AlBN2 (R3m)
functional: hybrid DFT (HSE06)
volume: 8.1 Å³/atom

triclinic Al1 P1 S2 Se2 (P1)
functional: r²SCAN+D3(BJ)
volume: 24.0 Å³/atom

monoclinic Al1 Cu1 S1 Te1 (C2)
functional: DFT (r2SCAN)
volume: 22.6 Å³/atom

tetragonal Ag1 In1 Se2 (P4/mmm)
functional: DFT (r2SCAN)
volume: 22.4 Å³/atom
expt.: Ag1 In1 Se2 (I-42d): volume = 27.27 Å³/atom (diffraction)

Co9AuSn2 (P-3m1)
functional: MACE-MPA-0 (machine-learned potential)
volume: 13.0 Å³/atom

tetragonal Fe2 Ni1 W1 (P4/mmm), under biaxial strain of -1.6% in the (001) plane
functional: DFT (LDA)
remark: doubtful
volume: 10.9 Å³/atom

orthorhombic Se1 Sn2 Te2 (Cmc21)
functional: DFT-PBEsol
volume: 29.1 Å³/atom

HfZr3Si8 (Pm)
functional: PET-MAD-S 1.6 (machine-learned potential)
volume: 16.6 Å³/atom

Hf2InC MAX phase, -2% [1-100] uniaxial strain
functional: DFT-PBEsol
volume: 17.0 Å³/atom

tetragonal Al1 B4 N5 (I-4m2), under biaxial strain of -1.5% in the (100) plane
functional: LAK
volume: 6.6 Å³/atom

rhombohedral C2 Cr2 N3 V3 (R3m)
functional: DFT-PBEsol
volume: 8.5 Å³/atom

UBi2O6 (P-3m1), +1.5% biaxial strain in the (0001) plane
functional: PBEsol+SOC
volume: 13.9 Å³/atom

orthorhombic C3 Ta1 Ti3 (Cmcm), under biaxial strain of -0.8% in the (010) plane
functional: DFT-PBEsol
volume: 11.2 Å³/atom

CsCl-type InTe, external pressure of 1.5 GPa
functional: DFT (LDA)
volume: 25.9 Å³/atom
expt.: InTe (Fm-3m) at ambient pressure: volume = 29.22 Å³/atom (diffraction)

rhombohedral Al12 Co3 Ni1 Ta8 (R-3m), external pressure of 7.5 GPa
functional: DFT (r2SCAN)
volume: 14.0 Å³/atom

orthorhombic As3 In4 P1 (Amm2)
functional: DFT-PBEsol
volume: 27.5 Å³/atom

hexagonal Ge4 Ni6 Si1 Sn1 (P6/mmm)
functional: MACE-MPA-0 (machine-learned potential)
volume: 14.5 Å³/atom

monoclinic Cu2 Mn1 S3 Se1 Si1 (Cm), external pressure of 7.5 GPa
functional: hybrid DFT (HSE06)
volume: 17.9 Å³/atom

Sr2CaBr6 (C2/m), +1.5% uniaxial strain along [001]
functional: HSE06+D3
volume: 34.9 Å³/atom

bunsenite (NiO)
functional: rev-vdW-DF2
volume: 9.0 Å³/atom
expt.: volume = 9.11 Å³/atom (diffraction)

orthorhombic O6 Pd3 Zn1 (Cmmm), -1.5% [010] uniaxial strain
functional: PET-OMAD-S (machine-learned potential)
volume: 10.8 Å³/atom

tetragonal La3 Pt4 Sc1 (P4/mmm)
functional: HSE03
volume: 22.7 Å³/atom

monoclinic As2 Ba1 Pd2 (C2/m), external pressure of 3 GPa
functional: DFT-PBEsol
volume: 19.8 Å³/atom

triclinic C5H5N3O (P-1), external pressure of 8 GPa
functional: HSE06+D3(BJ)
volume: 7.3 Å³/atom
expt.: C5H5N3O (P-1) at ambient pressure: volume = 9.62 Å³/atom (122 K, diffraction)

La3NbO7 (Cmcm), +0.8% uniaxial strain along [010]
functional: DFT (r2SCAN)
volume: 15.0 Å³/atom
expt.: unstrained La3NbO7 (Cmcm): volume = 15.01 Å³/atom (diffraction)

orthorhombic Al6 Ni1 Pt1 Ti4 (Imm2), under biaxial strain of +1% in the (001) plane
functional: r²SCAN+rVV10
volume: 15.1 Å³/atom

Cr3Si-type V3Pt
functional: hybrid DFT (HSE06)
volume: 13.5 Å³/atom
expt.: volume = 13.89 Å³/atom (diffraction)

IrCu (Pm-3m)
functional: DFT (r2SCAN)
volume: 12.9 Å³/atom

monoclinic Co1 Sc1 Si2 Ti1 (C2/m), under biaxial strain of +2% in the (100) plane
functional: DFT (r2SCAN)
volume: 15.2 Å³/atom

orthorhombic Sn1 Te5 Zn4 (Imm2)
functional: DFT-PBEsol
volume: 30.6 Å³/atom

orthorhombic B1 P1 Ru2 Y1 (Cmcm)
functional: SCAN+rVV10
volume: 14.8 Å³/atom

rhombohedral Cr1 H6 Mg1 (R-3)
functional: DFT-PBEsol
volume: 6.1 Å³/atom